{"formula": "Zr3S3Se2Te", "sg": "P3m1", "case": "-1.6% biaxial strain in the (0001) plane", "xc": "GFN1-xTB (tight binding)", "DOS near EF (about ±0.2 eV) [states/eV per atom]": 0.543}
{"formula": "silicon diselenide", "sg": "Ibam, no. 72", "xc": "r2SCAN+D3(BJ)", "remark": "doubtful: it relaxed to a cell whose proportions differ from the given one's by over 8%", "volume [Å^3/atom]": 28.0, "lab value": "volume 28.28 Å³/atom (diffraction)"}
{"formula": "AgCd2Cu3Se4Si2Te4", "sg": "C2, no. 5", "case": "on the lattice of Cu3AgCd2Si2S4Te4", "xc": "GGA-PBEsol", "hole effective mass mh* harmonically averaged over directions [m0]": 0.212}
{"formula": "Sc2CuGe3", "sg": "P-6m2", "xc": "r²SCAN", "volumetric mass density [g cm⁻³]": 5.955, "average nearest-neighbor distance [angstrom]": 2.624, "unit-cell edge length a [angstrom]": 4.260, "cell parameter along the c axis [angstrom]": 6.589, "mean first-shell distance at the Ge site [angstrom]": 2.698}
{"formula": "Fe2SiZn", "sg": "P4/mmm, no. 123", "case": "+1.5% uniaxial strain along [001]", "xc": "GGA-PBEsol", "atomic orbital magnetic moment (most magnetic element) [Bohr magnetons]": 0.033, "E_strain [meV/atom]": 1.185, "uniaxial stress (+ tensile, − compressive) [GPa]": 2.340}
{"formula": "Cl4Cu4I2NaRb", "sg": "Pm, no. 6", "xc": "GGA-PBEsol", "volume [Å^3/atom]": 24.7}
{"formula": "Na3PuO4", "sg": "Fmmm", "case": "+2.4% biaxial strain in the (001) plane", "xc": "PET-OMat-S (machine-learned potential)", "volume [Å^3/atom]": 14.0, "lab value": "unstrained Na3PuO4 (Fmmm): volume 13.32 Å³/atom (298 K, diffraction)"}
{"formula": "Al2PtRh", "sg": "P4/mmm, no. 123", "xc": "LDA", "remark": "without LO-TO splitting", "top zone-centre optical mode [cm-1]": 330}
{"formula": "LaBiS", "sg": "P4/nmm", "xc": "GGA-PBEsol", "formation enthalpy [eV atom⁻¹]": -1.52}
{"formula": "Ta2Se3", "sg": "P21/m", "case": "+1% uniaxial strain along [100]", "xc": "GGA-PBEsol", "DOS near EF (about ±0.2 eV) [states/eV per atom]": 0.372, "E_strain [meV/atom]": 0.662, "uniaxial stress (+ tensile, − compressive) [GPa]": 1.130}
{"formula": "MoReTe4", "sg": "P-6m2, no. 187", "xc": "r2SCAN+rVV10", "volume [Å^3/atom]": 26.1}
{"formula": "Cs2NaCoC6N6", "sg": "Fm-3m", "xc": "WC", "calculated min. direct gap [eV]": 4.338}